Task: estimate the PET-OMat-S (machine-learned potential) result for BN in F-43m (remark: doubtful: it includes the strain energy of another functional's geometry).
Answer: energy relative to the P63/mmc structure 34.36 meV/atom

When Au (Fm-3m) is measured, the volume is 16.96 Å³/atom (diffraction).
Q: What does DFT-LDA give for Au?
A: The volume is 16.5 Å³ per atom.